Computed values

compound  space group  system  functional  remark  net magnetic moment [μB/atom]  expt.
SrMnZrN3(110)  P2_1/m  9.0 Å film  vdW-DF2  -  0.17  -
MnCuGa(10-10)  P-62m  14.1 Å film  r2SCAN+rVV10  -  1.28  -
Cs2KMoBrCl5  I4mm  -  optPBE-vdW  -  0.30  -
Mn3P  -  (001) surface slab, about 9 Å thick, with V for the outermost Mn  PBEsol  doubtful  0.48  -
RuAgCu2(11-20)  P3m1  4.0 Å film  PBEsol  -  0.18  -
Fe6Co2N(101)  I4/mmm  8.2 Å film  PBEsol  -  1.98  -
FeCoPt2(110)  Pmmm  6.5 Å film  PBEsol  -  1.43  -
Mn2CoSn  F-43m  -  LDA  doubtful  0.75  saturation moment per atom 0.745 μB (polycrystal, 5 K, SQUID)
Co2AlSi  -  (110) film, about 8 Å thick (on the ordered crystal's own axes), with In for the outermost Al  vdW-DF-C09  doubtful: the smearing may have much effect on the result  0.06  -
FeRh5Ga4(110)  P4/mmm  8.4 Å film  r2SCAN  -  0.44  -
IrCo2NiGa4(10-10)  R-3m  3.6 Å film  vdW-DF-C09  -  0.28  -
RbMoBr6  R-3m  -  r2SCAN  -  0.12  -
Sc2MnRh3  Cmmm  (100) surface, 8.7 Å film  HSE06  -  0.80  -
CsMnVCl6(11-20)  P312  6.3 Å film  r2SCAN+rVV10  -  0.78  -
Mn2NiAl3(110)  P4/mmm  3.9 Å film  PBEsol  -  0.96  -
RuCoNi2(11-20)  R-3m  7.6 Å film  PBEsol  -  0.72  -
Fe5CoRh2  I4/mmm  -  r2SCAN  -  2.34  -
Mn2Ni4Zn3  C2/m  -  r2SCAN  -  0.94  -
MoRuIrO6  P3m1  -  PBEsol  -  0.21  -
Ba2NiF6(0001)  P-3m1  9.0 Å film  SOGGA  -  0.22  -
Fe4Pt3Ni(110)  P4/mmm  9.4 Å film  HSEsol  -  1.89  -
NdIrP(110)  I4_1md  4.3 Å film  r2SCAN  -  1.10  -
Pu4SO3F4  I-42m  -  HSE06  -  1.67  -
VSnS4(001)  P2_1/c  6.2 Å film  vdW-DF-cx  -  0.16  -